Relaxed structures from a DFT study of Mn on Hf's site in HfO2 (P21/c)

They can include metastable forms and reference structures, such as a clean host or a free molecule. Learned potentials proposed many of the starting structures, and made any amorphous part.

A periodic cell (Hf23MnO48, charge +3), relaxed in HSE06 with forces of up to 0.33 eV/Å left:
72
Lattice="5.9776 -5.1817 -5.2301 5.9776 5.1817 -5.2301 3.3847 0 10.4407" pbc="T T T"
O 8.545 0.867 -7.088
Hf 10.221 -0.248 -6.768
Hf 7.379 2.279 -6.381
O 9.008 -1.749 -5.977
O 10.83 1.279 -5.415
O 11.33 -1.263 -5.14
O 6.23 -1.236 -5.115
O 6.234 4.409 -4.95
O 8.047 1.699 -4.459
O 7.827 -3.685 -4.341
Hf 9.855 -2.36 -4.122
Hf 9.732 2.809 -4.15
Hf 11.969 0.246 -3.767
Hf 6.878 0.209 -3.693
O 8.544 -0.986 -3.414
O 5.441 -3.92 -2.859
O 10.395 1.32 -2.78
O 5.306 1.355 -2.7
O 5.739 -1.331 -2.492
O 10.927 -1.344 -2.544
O 5.924 3.899 -2.504
O 12.691 0.879 -1.884
O 7.601 -4.358 -1.792
O 7.638 0.856 -1.84
Hf 14.381 -0.197 -1.663
O 2.468 0.904 -1.742
Hf 9.349 -0.226 -1.557
Hf 4.196 -0.189 -1.497
Hf 6.423 -2.761 -1.102
Hf 6.499 2.347 -1.078
O 2.974 -1.669 -0.762
O 8.155 -1.722 -0.823
O 8.197 3.437 -0.801
O 10.001 1.244 -0.146
O 4.854 1.263 -0.088
O 5.33 -1.264 0.111
O 10.49 -1.267 0.064
O 7.187 -3.471 0.745
O 7.192 1.692 0.789
O 12.297 1.716 0.786
Hf 8.887 -2.367 1.039
Hf 8.909 2.774 1.079
Hf 6.005 0.196 1.524
Hf 11.145 0.193 1.461
O 7.715 -0.892 1.82
O 12.866 -0.922 1.834
O 7.708 4.3 1.761
O 2.54 -0.843 1.851
Mn 0.973 0.098 1.909
O 9.544 -3.838 2.447
O 4.432 1.333 2.506
O 9.594 1.288 2.463
O 4.881 -1.337 2.719
O 10.054 -1.325 2.679
O 10.016 3.826 2.778
O 6.755 0.871 3.419
Hf 3.407 -0.232 3.743
Hf 8.467 -0.194 3.672
Hf 10.666 -2.725 4.031
Hf 5.562 -2.816 4.124
Hf 5.589 2.38 4.128
O 7.32 -1.742 4.419
O 7.395 3.461 4.448
O 8.887 -3.707 4.874
O 4.04 1.257 5.097
O 9.144 1.333 5.087
O 4.508 -1.265 5.364
O 6.315 1.724 6.049
Hf 8.003 -2.34 6.337
Hf 7.996 2.742 6.317
Hf 5.123 0.203 6.765
O 6.832 -0.848 7.06

A periodic cell (Hf23MnO48, charge -1, net moment 4 μB), relaxed in HSE06 with forces of up to 0.10 eV/Å left:
72
Lattice="5.9776 -5.1817 -5.2301 5.9776 5.1817 -5.2301 3.3847 0 10.4407" pbc="T T T"
O 8.48 0.899 -7.039
Hf 10.204 -0.224 -6.772
Hf 7.301 -2.841 -6.293
Hf 7.286 2.414 -6.3
O 9.015 -1.707 -6.035
O 10.838 1.27 -5.369
O 11.322 -1.257 -5.106
O 6.211 -1.223 -5.114
O 6.218 3.993 -5.087
O 8.005 -3.439 -4.434
O 8.035 1.739 -4.413
Hf 9.701 -2.401 -4.156
Hf 9.752 2.816 -4.155
Hf 6.865 0.22 -3.708
Hf 11.975 0.205 -3.713
O 8.588 -0.853 -3.42
O 5.393 -3.929 -2.79
O 5.303 1.304 -2.743
O 10.401 1.337 -2.75
O 5.794 -1.369 -2.509
O 10.891 -1.331 -2.495
O 5.735 3.775 -2.454
O 7.641 -4.331 -1.794
O 2.519 0.866 -1.827
O 7.605 0.86 -1.804
O 12.708 0.873 -1.835
Hf 4.224 -0.229 -1.548
Hf 9.33 -0.216 -1.533
Hf 14.467 -0.182 -1.517
Hf 6.442 -2.829 -1.119
Hf 6.427 2.366 -1.085
O 3.047 -1.719 -0.799
O 8.161 -1.736 -0.822
O 8.159 3.454 -0.812
O 4.869 1.248 -0.124
O 9.982 1.259 -0.125
O 5.362 -1.262 0.101
O 10.46 -1.253 0.115
O 7.18 -3.472 0.783
O 7.182 1.72 0.809
O 12.295 1.713 0.785
Hf 8.902 -2.382 1.078
Hf 8.893 2.821 1.085
Hf 6.004 0.219 1.514
Hf 11.114 0.223 1.529
Mn 1.01 0.144 1.746
O 7.717 -0.879 1.8
O 12.813 -0.873 1.803
O 2.589 -0.843 1.813
O 7.719 4.312 1.805
O 9.58 -3.865 2.435
O 4.441 1.328 2.485
O 9.544 1.346 2.49
O 4.91 -1.34 2.71
O 10.019 -1.336 2.724
O 10.04 3.855 2.716
O 6.753 0.884 3.396
Hf 3.376 -0.222 3.702
Hf 8.466 -0.215 3.697
Hf 5.581 -2.811 4.134
Hf 5.592 2.389 4.131
O 7.255 -1.679 4.42
O 7.293 3.491 4.42
O 9.005 -3.793 4.945
O 4.026 1.26 5.085
O 9.12 1.281 5.093
O 4.487 -1.254 5.333
O 6.343 1.726 6.008
Hf 8.083 -2.432 6.275
Hf 8.071 2.855 6.304
Hf 5.181 0.218 6.728
O 6.873 -0.9 7.023

A periodic cell (Hf23MnO48, charge -2, net moment 5 μB), relaxed in HSE06 with forces of up to 0.16 eV/Å left:
72
Lattice="5.9776 -5.1817 -5.2301 5.9776 5.1817 -5.2301 3.3847 0 10.4407" pbc="T T T"
O 8.448 0.851 -7.024
Hf 10.226 -0.2 -6.784
Hf 7.314 -2.833 -6.288
Hf 7.289 2.398 -6.306
O 9.031 -1.711 -6.057
O 10.86 1.235 -5.322
O 6.183 3.89 -5.182
O 11.34 -1.261 -5.107
O 6.224 -1.242 -5.114
O 8.036 -3.397 -4.446
O 8.036 1.732 -4.422
Hf 9.72 -2.386 -4.167
Hf 9.766 2.819 -4.139
Hf 6.867 0.218 -3.711
Hf 11.975 0.213 -3.702
O 8.603 -0.839 -3.426
O 5.218 -3.807 -2.666
O 5.3 1.304 -2.748
O 10.405 1.342 -2.723
O 5.821 -1.334 -2.508
O 10.892 -1.325 -2.493
O 5.717 3.776 -2.473
O 2.513 0.855 -1.822
O 7.608 0.871 -1.809
O 12.711 0.863 -1.813
O 7.637 -4.299 -1.719
Hf 4.228 -0.234 -1.545
Hf 9.326 -0.212 -1.528
Hf 14.464 -0.202 -1.524
Hf 6.441 -2.846 -1.111
Hf 6.418 2.379 -1.099
O 3.059 -1.742 -0.822
O 8.161 -1.716 -0.809
O 8.153 3.443 -0.809
O 4.87 1.248 -0.131
O 9.976 1.259 -0.118
O 5.358 -1.254 0.102
O 10.465 -1.248 0.114
O 7.164 -3.435 0.838
O 7.174 1.725 0.809
O 12.278 1.734 0.803
Hf 8.901 -2.381 1.076
Hf 8.892 2.815 1.074
Mn 0.953 0.171 1.528
Hf 6 0.211 1.521
Hf 11.117 0.223 1.53
O 2.707 -0.894 1.827
O 7.737 -0.855 1.792
O 12.821 -0.858 1.774
O 7.725 4.318 1.8
O 9.573 -3.865 2.453
O 4.451 1.342 2.484
O 9.537 1.347 2.49
O 4.996 -1.337 2.73
O 10.023 -1.343 2.72
O 10.049 3.851 2.69
O 6.757 0.88 3.408
Hf 3.319 -0.214 3.665
Hf 8.468 -0.224 3.696
Hf 5.584 -2.8 4.138
Hf 5.575 2.378 4.131
O 7.281 -1.702 4.414
O 7.261 3.485 4.407
O 9.034 -3.847 5.001
O 9.114 1.247 5.095
O 4.024 1.266 5.1
O 4.481 -1.252 5.325
O 6.336 1.724 6.014
Hf 8.081 -2.432 6.308
Hf 8.063 2.845 6.296
Hf 5.166 0.213 6.725
O 6.88 -0.886 7.013

A periodic cell (Hf23MnO48, charge -3, net moment 2 μB), relaxed in HSE06 with forces of up to 0.17 eV/Å left:
72
Lattice="5.9776 -5.1817 -5.2301 5.9776 5.1817 -5.2301 3.3847 0 10.4407" pbc="T T T"
O 8.455 0.858 -7.019
Hf 10.222 -0.205 -6.78
Hf 7.312 -2.84 -6.279
Hf 7.289 2.412 -6.293
O 9.027 -1.714 -6.056
O 10.864 1.241 -5.344
O 6.182 3.905 -5.162
O 11.315 -1.261 -5.098
O 6.222 -1.237 -5.12
O 8.021 -3.398 -4.432
O 8.031 1.742 -4.403
Hf 9.714 -2.393 -4.156
Hf 9.783 2.824 -4.115
Hf 6.863 0.217 -3.712
Hf 11.981 0.221 -3.708
O 8.597 -0.838 -3.428
O 5.25 -3.848 -2.709
O 5.297 1.297 -2.749
O 10.406 1.294 -2.749
O 5.814 -1.352 -2.527
O 10.889 -1.334 -2.491
O 5.718 3.768 -2.466
O 2.513 0.856 -1.817
O 7.595 0.856 -1.795
O 12.688 0.86 -1.814
O 7.641 -4.34 -1.69
Hf 4.231 -0.248 -1.545
Hf 9.33 -0.211 -1.529
Hf 14.445 -0.191 -1.514
Hf 6.46 -2.868 -1.131
Hf 6.419 2.381 -1.078
O 3.055 -1.742 -0.817
O 8.182 -1.74 -0.833
O 8.09 3.465 -0.76
O 4.856 1.246 -0.129
O 9.938 1.254 -0.103
O 5.366 -1.252 0.065
O 10.471 -1.245 0.112
O 7.167 -3.419 0.835
O 7.168 1.745 0.823
O 12.262 1.735 0.799
Hf 8.912 -2.384 1.07
Hf 8.883 2.823 1.079
Hf 5.997 0.212 1.502
Hf 11.109 0.232 1.531
Mn 0.96 0.17 1.632
O 12.818 -0.858 1.779
O 2.702 -0.849 1.775
O 7.783 -0.82 1.759
O 7.723 4.325 1.817
O 9.569 -3.864 2.455
O 4.455 1.35 2.484
O 9.546 1.359 2.502
O 5.124 -1.307 2.642
O 10.035 -1.348 2.722
O 10.042 3.861 2.706
O 6.765 0.888 3.401
Hf 3.372 -0.293 3.635
Hf 8.464 -0.228 3.689
Hf 5.515 -2.775 4.119
Hf 5.569 2.367 4.126
O 7.264 -1.678 4.413
O 7.263 3.481 4.414
O 9.017 -3.828 4.983
O 4.038 1.258 5.106
O 9.117 1.252 5.099
O 4.493 -1.252 5.347
O 6.344 1.721 6.017
Hf 8.068 -2.435 6.285
Hf 8.065 2.848 6.301
Hf 5.162 0.217 6.728
O 6.873 -0.893 7.019

A periodic cell (Hf23MnO48, charge +3), relaxed in HSE06 with forces of up to 0.18 eV/Å left:
72
Lattice="5.9776 -5.1817 -5.2301 5.9776 5.1817 -5.2301 3.3847 0 10.4407" pbc="T T T"
O 8.523 0.883 -7.073
Hf 10.199 -0.225 -6.759
Hf 7.363 2.352 -6.344
O 8.999 -1.734 -5.971
O 10.845 1.28 -5.412
O 11.323 -1.257 -5.133
O 6.226 -1.233 -5.118
O 6.213 4.246 -4.995
O 8.052 1.712 -4.452
O 7.837 -3.688 -4.401
Hf 9.755 2.806 -4.165
Hf 9.841 -2.355 -4.133
Hf 4.816 2.92 -4.134
Hf 6.872 0.221 -3.7
Hf 12.002 0.234 -3.746
O 8.533 -0.982 -3.412
O 5.416 -3.939 -2.886
O 10.41 1.318 -2.778
O 5.335 1.401 -2.71
O 5.728 -1.332 -2.501
O 10.917 -1.339 -2.544
O 5.91 3.903 -2.487
O 7.607 -4.344 -1.864
O 12.711 0.871 -1.857
O 2.461 0.903 -1.761
O 7.636 0.855 -1.831
Hf 9.338 -0.228 -1.553
Hf 14.399 -0.232 -1.572
Hf 4.209 -0.165 -1.517
Hf 6.432 -2.778 -1.126
Hf 6.484 2.345 -1.066
O 3.048 -1.7 -0.82
O 8.163 -1.732 -0.823
O 8.171 3.453 -0.792
O 9.995 1.229 -0.141
O 4.845 1.265 -0.094
O 5.359 -1.254 0.109
O 10.5 -1.288 0.086
O 7.203 -3.489 0.729
O 7.175 1.688 0.808
O 12.293 1.721 0.797
Hf 8.881 -2.365 1.051
Hf 8.891 2.767 1.082
Hf 5.995 0.182 1.531
Hf 11.127 0.205 1.485
O 2.534 -0.873 1.839
O 7.71 -0.882 1.83
Mn 0.957 0.045 1.843
O 7.717 4.281 1.802
O 12.817 -0.982 1.851
O 9.533 -3.828 2.464
O 4.425 1.334 2.495
O 9.577 1.312 2.483
O 4.877 -1.339 2.723
O 10.039 -1.31 2.684
O 10.029 3.843 2.743
O 6.728 0.858 3.477
Hf 3.389 -0.229 3.73
Hf 8.469 -0.185 3.695
Hf 10.663 -2.72 4.025
Hf 5.568 -2.824 4.123
Hf 5.566 2.406 4.092
O 7.316 -1.747 4.414
O 7.33 3.451 4.443
O 8.908 -3.712 4.893
O 4.075 1.246 5.119
O 9.131 1.335 5.101
O 4.487 -1.287 5.353
O 6.389 1.727 6.082
Hf 8.001 -2.337 6.327
Hf 5.055 0.14 6.79
O 6.85 -0.771 6.996

A periodic cell (Hf23MnO48, charge -3, net moment 4 μB), relaxed in HSE06 with forces of up to 0.13 eV/Å left:
72
Lattice="5.9776 -5.1817 -5.2301 5.9776 5.1817 -5.2301 3.3847 0 10.4407" pbc="T T T"
O 8.444 0.847 -7.02
Hf 10.226 -0.197 -6.794
Hf 7.306 -2.833 -6.291
Hf 7.279 2.393 -6.307
O 9.032 -1.713 -6.065
O 10.855 1.234 -5.328
O 6.185 3.893 -5.173
O 11.34 -1.258 -5.115
O 6.228 -1.24 -5.109
O 8.037 -3.39 -4.443
O 8.035 1.736 -4.415
Hf 9.728 -2.382 -4.168
Hf 9.775 2.821 -4.138
Hf 6.868 0.218 -3.707
Hf 11.98 0.214 -3.7
O 8.608 -0.834 -3.43
O 5.214 -3.804 -2.668
O 5.299 1.304 -2.746
O 10.401 1.343 -2.731
O 5.822 -1.335 -2.509
O 10.903 -1.324 -2.504
O 5.715 3.769 -2.47
O 12.702 0.845 -1.804
O 2.51 0.85 -1.816
O 7.602 0.858 -1.798
O 7.628 -4.322 -1.706
Hf 4.228 -0.236 -1.546
Hf 9.34 -0.215 -1.523
Hf 14.458 -0.203 -1.527
Hf 6.448 -2.849 -1.11
Hf 6.428 2.377 -1.09
O 3.056 -1.744 -0.825
O 8.17 -1.732 -0.82
O 8.167 3.425 -0.819
O 4.864 1.247 -0.135
O 9.959 1.256 -0.114
O 5.359 -1.252 0.095
O 10.473 -1.25 0.108
O 7.152 -3.414 0.846
O 7.162 1.743 0.824
O 12.271 1.749 0.81
Hf 8.906 -2.377 1.081
Hf 8.903 2.816 1.078
Mn 0.963 0.171 1.531
Hf 6 0.214 1.528
Hf 11.095 0.232 1.527
O 2.711 -0.888 1.821
O 7.751 -0.832 1.777
O 12.827 -0.842 1.76
O 7.74 4.343 1.783
O 9.572 -3.865 2.459
O 9.516 1.349 2.51
O 4.44 1.351 2.482
O 5.004 -1.34 2.717
O 10.041 -1.348 2.721
O 10.053 3.853 2.701
O 6.737 0.857 3.426
Hf 3.336 -0.223 3.67
Hf 8.467 -0.228 3.69
Hf 5.573 -2.804 4.141
Hf 5.568 2.377 4.126
O 7.288 -1.717 4.402
O 7.278 3.461 4.39
O 9.035 -3.85 5.006
O 9.11 1.246 5.108
O 4.016 1.262 5.102
O 4.496 -1.25 5.324
O 6.322 1.742 6.027
Hf 8.072 -2.431 6.298
Hf 8.057 2.845 6.294
Hf 5.156 0.213 6.719
O 6.886 -0.873 7.006

A periodic cell (Hf23MnO48, charge +3), relaxed in DD-RSH-CAM with forces of up to 0.21 eV/Å left:
72
Lattice="5.9776 -5.1817 -5.2301 5.9776 5.1817 -5.2301 3.3847 0 10.4407" pbc="T T T"
O 8.598 0.883 -7.134
Hf 10.259 -0.301 -6.802
Hf 7.32 -2.755 -6.395
Hf 7.412 2.249 -6.41
O 9.002 -1.75 -5.964
O 10.833 1.284 -5.395
O 6.189 -1.3 -5.121
O 11.325 -1.261 -5.143
O 8.049 1.698 -4.469
O 7.902 -3.516 -4.272
Hf 9.75 2.748 -4.185
Hf 9.842 -2.362 -4.11
Hf 11.965 0.226 -3.769
Hf 6.88 0.181 -3.708
Mn 7.159 -4.717 -3.407
O 8.573 -0.944 -3.404
O 5.559 -3.952 -2.794
O 10.41 1.307 -2.787
O 5.294 1.241 -2.734
O 5.73 -1.369 -2.499
O 10.926 -1.351 -2.528
O 5.771 3.749 -2.538
O 7.633 0.867 -1.873
O 12.7 0.89 -1.903
O 7.703 -4.236 -1.802
O 2.5 0.905 -1.801
Hf 14.355 -0.217 -1.69
Hf 9.338 -0.221 -1.558
Hf 4.195 -0.21 -1.506
Hf 6.432 -2.735 -1.067
Hf 6.463 2.342 -1.123
O 8.14 -1.681 -0.778
O 8.162 3.456 -0.823
O 2.981 -1.68 -0.736
O 10.003 1.245 -0.157
O 4.856 1.261 -0.103
O 5.328 -1.269 0.116
O 10.479 -1.287 0.076
O 0.191 -0.013 0.27
O 7.199 -3.497 0.743
O 12.334 1.646 0.734
O 7.194 1.666 0.761
Hf 8.888 -2.381 1.062
Hf 8.889 2.742 1.066
Hf 6.005 0.205 1.518
Hf 11.139 0.169 1.461
O 2.346 -0.751 1.83
O 7.693 4.268 1.762
O 12.784 -0.985 1.861
O 7.684 -0.929 1.854
O 9.606 1.263 2.45
O 9.554 -3.863 2.459
O 4.44 1.318 2.502
O 4.778 -1.347 2.692
O 10.03 -1.35 2.703
O 9.992 3.798 2.8
O 6.761 0.882 3.39
Hf 8.449 -0.218 3.68
Hf 3.401 -0.226 3.778
Hf 5.564 -2.818 4.12
Hf 5.603 2.372 4.136
O 7.27 -1.714 4.459
O 7.435 3.445 4.496
O 9.05 -3.946 4.992
O 4.05 1.245 5.105
O 9.177 1.325 5.081
O 4.476 -1.283 5.364
O 6.318 1.664 6.029
Hf 7.985 -2.362 6.32
Hf 7.957 2.711 6.373
Hf 5.123 0.177 6.776
O 6.796 -0.946 7.093

A periodic cell (Hf23MnO48, charge +3, net moment 2 μB), relaxed in DD-RSH-CAM with forces of up to 0.38 eV/Å left:
72
Lattice="5.9776 -5.1817 -5.2301 5.9776 5.1817 -5.2301 3.3847 0 10.4407" pbc="T T T"
O 8.573 0.857 -7.093
Hf 10.234 -0.282 -6.776
Hf 7.426 2.269 -6.402
Hf 7.322 -2.807 -6.313
O 8.997 -1.754 -5.98
O 10.843 1.262 -5.392
O 11.309 -1.289 -5.177
O 6.169 -1.259 -5.106
O 6.062 5.134 -4.998
O 8.053 1.75 -4.445
O 7.888 -3.54 -4.281
Hf 9.821 2.702 -4.194
Hf 9.73 -2.426 -4.114
Hf 11.96 0.187 -3.788
Hf 6.881 0.21 -3.694
O 8.574 -0.897 -3.423
Mn 6.917 -4.825 -3.325
O 5.445 -3.845 -2.777
O 10.417 1.28 -2.786
O 5.308 1.366 -2.708
O 5.925 3.934 -2.609
O 10.901 -1.391 -2.544
O 5.753 -1.294 -2.488
O 12.682 0.86 -1.911
O 7.631 -4.333 -1.76
O 2.513 0.908 -1.812
O 7.628 0.864 -1.849
Hf 14.346 -0.218 -1.717
Hf 9.342 -0.226 -1.565
Hf 4.21 -0.193 -1.496
Hf 6.457 -2.73 -1.079
Hf 6.48 2.363 -1.099
O 8.197 3.438 -0.877
O 8.173 -1.716 -0.797
O 3.023 -1.685 -0.749
O 10.007 1.24 -0.158
O 4.871 1.248 -0.088
O 5.359 -1.279 0.119
O 10.491 -1.285 0.089
O 7.212 1.672 0.745
O 7.185 -3.485 0.761
O 12.315 1.667 0.757
Hf 8.895 -2.387 1.078
Hf 8.92 2.728 1.056
Hf 6.02 0.203 1.518
Hf 11.144 0.159 1.474
O 7.698 4.254 1.724
O 7.71 -0.912 1.84
O 2.432 -0.837 1.778
O 12.823 -0.974 1.872
O 9.614 1.265 2.447
O 9.552 -3.876 2.473
O 4.415 1.273 2.506
O 4.811 -1.361 2.703
O 10.034 -1.369 2.729
O 10.003 3.796 2.795
O 6.767 0.888 3.378
Hf 8.468 -0.224 3.681
Hf 3.434 -0.208 3.798
Hf 5.579 -2.827 4.118
Hf 5.597 2.374 4.121
O 7.277 -1.724 4.439
O 7.405 3.44 4.458
O 8.982 -3.948 4.992
O 4.057 1.25 5.118
O 9.187 1.36 5.082
O 4.486 -1.273 5.367
O 6.332 1.67 6.016
Hf 7.985 -2.332 6.331
Hf 7.951 2.731 6.322
Hf 5.13 0.192 6.787
O 6.812 -0.912 7.092

A periodic cell (Hf23MnO48, charge +1, net moment 4 μB), relaxed in DD-RSH-CAM with forces of up to 0.20 eV/Å left:
72
Lattice="5.9776 -5.1817 -5.2301 5.9776 5.1817 -5.2301 3.3847 0 10.4407" pbc="T T T"
O 8.526 0.901 -7.064
Hf 10.209 -0.234 -6.762
Hf 7.329 -2.819 -6.332
Hf 7.349 2.372 -6.332
O 8.988 -1.738 -5.966
O 10.86 1.265 -5.406
O 11.282 -1.29 -5.11
O 6.185 -1.222 -5.091
O 6.186 4.178 -5.031
O 8.067 1.699 -4.453
O 7.821 -3.645 -4.415
Hf 9.757 2.798 -4.154
Hf 9.723 -2.422 -4.116
Hf 6.873 0.227 -3.703
Hf 11.984 0.191 -3.738
O 8.54 -0.942 -3.393
O 5.418 -3.93 -2.856
O 10.431 1.298 -2.775
O 5.33 1.372 -2.726
O 10.869 -1.372 -2.516
O 5.748 -1.337 -2.481
O 5.889 3.905 -2.488
O 7.626 -4.343 -1.881
O 12.745 0.882 -1.883
O 2.529 0.911 -1.847
O 7.637 0.877 -1.838
Hf 14.429 -0.267 -1.589
Hf 4.212 -0.201 -1.515
Hf 9.331 -0.235 -1.541
Hf 6.442 -2.804 -1.124
Hf 6.464 2.362 -1.077
O 3.041 -1.691 -0.771
O 8.146 -1.731 -0.801
O 8.158 3.467 -0.777
O 4.867 1.249 -0.107
O 10.011 1.24 -0.143
O 5.357 -1.276 0.119
O 10.454 -1.276 0.109
O 7.211 -3.537 0.718
O 7.213 1.662 0.762
O 12.308 1.684 0.775
Hf 8.889 -2.394 1.073
Hf 8.916 2.775 1.074
Hf 6.02 0.197 1.517
Hf 11.131 0.191 1.513
O 2.55 -0.881 1.845
O 7.705 -0.93 1.843
Mn 1.002 0.109 1.788
O 7.692 4.234 1.819
O 12.822 -0.939 1.869
O 9.573 -3.869 2.459
O 4.433 1.294 2.485
O 9.587 1.299 2.472
O 4.881 -1.359 2.719
O 10.028 -1.348 2.736
O 10.023 3.823 2.729
O 6.765 0.876 3.38
Hf 3.392 -0.247 3.715
Hf 8.476 -0.209 3.697
Hf 5.592 -2.833 4.13
Hf 5.592 2.357 4.138
O 7.286 -1.712 4.449
O 7.297 3.471 4.438
O 8.909 -3.753 4.893
O 4.031 1.244 5.088
O 9.156 1.329 5.081
O 4.495 -1.274 5.342
O 6.36 1.703 5.992
Hf 8.017 -2.351 6.344
Hf 8.082 2.858 6.292
Hf 5.166 0.228 6.726
O 6.834 -0.894 7.066

A periodic cell (Hf23MnO48, net moment 3 μB), relaxed in DD-RSH-CAM with forces of up to 0.27 eV/Å left:
72
Lattice="5.9776 -5.1817 -5.2301 5.9776 5.1817 -5.2301 3.3847 0 10.4407" pbc="T T T"
O 8.498 0.888 -7.042
Hf 10.186 -0.244 -6.752
Hf 7.258 -2.857 -6.318
Hf 7.313 2.397 -6.312
O 8.98 -1.759 -5.972
O 10.845 1.256 -5.38
O 11.288 -1.289 -5.114
O 6.201 -1.227 -5.11
O 6.234 4.073 -5.04
O 7.923 -3.625 -4.369
O 8.048 1.713 -4.431
Hf 9.751 2.789 -4.158
Hf 9.704 -2.434 -4.13
Hf 6.866 0.216 -3.704
Hf 11.986 0.184 -3.72
O 8.555 -0.917 -3.406
O 5.408 -3.925 -2.8
O 10.41 1.307 -2.765
O 5.324 1.361 -2.729
O 5.771 -1.35 -2.503
O 10.874 -1.364 -2.511
O 5.867 3.889 -2.488
O 7.629 -4.351 -1.869
O 12.713 0.878 -1.87
O 2.512 0.873 -1.83
O 7.62 0.861 -1.822
Hf 4.208 -0.222 -1.539
Hf 9.329 -0.23 -1.54
Hf 14.461 -0.176 -1.527
Hf 6.424 -2.808 -1.124
Hf 6.456 2.365 -1.08
O 8.154 -1.751 -0.824
O 3.047 -1.714 -0.781
O 8.16 3.467 -0.788
O 4.876 1.237 -0.116
O 9.996 1.244 -0.134
O 5.357 -1.284 0.107
O 10.455 -1.268 0.111
O 7.201 -3.528 0.721
O 7.197 1.691 0.778
O 12.305 1.679 0.772
Hf 8.893 -2.399 1.062
Hf 8.9 2.803 1.093
Hf 6.017 0.203 1.507
Hf 11.122 0.2 1.524
O 2.557 -0.866 1.838
O 7.708 -0.914 1.812
Mn 1.016 0.127 1.767
O 7.707 4.277 1.82
O 12.822 -0.918 1.86
O 9.589 -3.877 2.419
O 4.442 1.295 2.482
O 9.573 1.318 2.481
O 4.881 -1.357 2.712
O 10.009 -1.357 2.726
O 10.025 3.84 2.734
O 6.768 0.894 3.368
Hf 3.403 -0.243 3.715
Hf 8.461 -0.221 3.694
Hf 5.587 -2.827 4.136
Hf 5.613 2.379 4.135
O 7.231 -1.66 4.439
O 7.309 3.5 4.443
O 8.975 -3.76 4.907
O 4.043 1.249 5.069
O 9.138 1.299 5.087
O 4.484 -1.269 5.345
O 6.363 1.713 5.993
Hf 8.067 -2.428 6.269
Hf 8.089 2.866 6.293
Hf 5.195 0.213 6.726
O 6.867 -0.905 7.043

A periodic cell (Hf23MnO48, charge -1, net moment 4 μB), relaxed in DD-RSH-CAM with forces of up to 0.13 eV/Å left:
72
Lattice="5.9776 -5.1817 -5.2301 5.9776 5.1817 -5.2301 3.3847 0 10.4407" pbc="T T T"
O 8.486 0.907 -7.052
Hf 10.201 -0.221 -6.772
Hf 7.306 -2.836 -6.296
Hf 7.292 2.415 -6.3
O 9.011 -1.697 -6.023
O 10.848 1.271 -5.372
O 11.314 -1.258 -5.102
O 6.201 -1.224 -5.111
O 6.208 3.991 -5.083
O 8.012 -3.447 -4.447
O 8.041 1.728 -4.425
Hf 9.699 -2.402 -4.156
Hf 9.748 2.815 -4.154
Hf 6.869 0.217 -3.708
Hf 11.98 0.203 -3.711
O 8.582 -0.864 -3.408
O 5.4 -3.929 -2.795
O 10.411 1.335 -2.753
O 5.313 1.301 -2.746
O 5.784 -1.369 -2.505
O 10.882 -1.329 -2.49
O 5.727 3.775 -2.449
O 7.647 -4.323 -1.806
O 2.525 0.875 -1.838
O 7.611 0.869 -1.816
O 12.714 0.883 -1.847
Hf 4.22 -0.228 -1.549
Hf 9.326 -0.214 -1.534
Hf 14.462 -0.179 -1.517
Hf 6.448 -2.829 -1.118
Hf 6.431 2.368 -1.084
O 3.042 -1.711 -0.788
O 8.155 -1.726 -0.81
O 8.153 3.463 -0.799
O 4.879 1.249 -0.128
O 9.992 1.261 -0.129
O 5.352 -1.263 0.104
O 10.451 -1.254 0.118
O 7.186 -3.48 0.773
O 7.188 1.71 0.797
O 12.301 1.704 0.772
Hf 8.898 -2.385 1.077
Hf 8.889 2.818 1.084
Hf 6.007 0.216 1.515
Hf 11.118 0.221 1.529
Mn 1.01 0.141 1.75
O 2.581 -0.854 1.825
O 7.712 -0.888 1.812
O 12.808 -0.881 1.814
O 7.713 4.302 1.818
O 9.589 -3.866 2.432
O 4.451 1.326 2.481
O 9.554 1.344 2.486
O 4.901 -1.338 2.715
O 10.009 -1.332 2.726
O 10.03 3.856 2.721
O 6.759 0.893 3.385
Hf 3.37 -0.219 3.7
Hf 8.462 -0.212 3.696
Hf 5.585 -2.808 4.134
Hf 5.596 2.391 4.132
O 7.25 -1.67 4.431
O 7.286 3.499 4.433
O 9.014 -3.789 4.939
O 4.035 1.261 5.081
O 9.131 1.283 5.089
O 4.477 -1.255 5.336
O 6.348 1.717 5.997
Hf 8.078 -2.434 6.273
Hf 8.067 2.852 6.304
Hf 5.183 0.216 6.729
O 6.866 -0.908 7.035
